First-principles data

PBE0 run on natalyite (NaO6Si2V) finished: isotropic shear modulus = 70.5 GPa, isotropic Young's modulus = 177 GPa, ν_iso = 0.257, C11 = 223 GPa, C12 = 89.2 GPa, C13 = 55.1 GPa
OFR2 run on body-centered cubic vanadium finished: isotropic shear modulus = 31.4 GPa, isotropic Young's modulus = 89.6 GPa, ν_iso = 0.424, C11 = 279 GPa, C12 = 157 GPa, C13 = 157 GPa [lab value: shear modulus 46.4 GPa, Young's modulus 128 GPa (bcc), Poisson's ratio 0.36 (bcc), C11 230 GPa (bcc, single crystal), C12 119.36 GPa (bcc)]
RPBE run on rock-salt rubidium iodide [Fm-3m, #225] finished: isotropic shear modulus = 4.08 GPa, isotropic Young's modulus = 10.3 GPa, ν_iso = 0.261, C11 = 15.1 GPa, C12 = 3.2 GPa, C13 = 3.2 GPa [lab value: shear modulus 5.03 GPa, Young's modulus 13 GPa (polycrystal, 298 K), Poisson's ratio 0.309 (298.15 K), C11 25.73 GPa (NaCl type, single crystal, 298 K), C12 3.776 GPa (300 K)]
SCAN run on 211 MAX phase AlCTa2 finished: isotropic shear modulus = 128 GPa, isotropic Young's modulus = 319 GPa, ν_iso = 0.246, C11 = 361 GPa, C12 = 136 GPa, C13 = 138 GPa [lab value: shear modulus 121 GPa (polycrystal, experiment), Young's modulus 292 GPa (211 MAX phase), Poisson's ratio 0.2 (211 MAX phase)]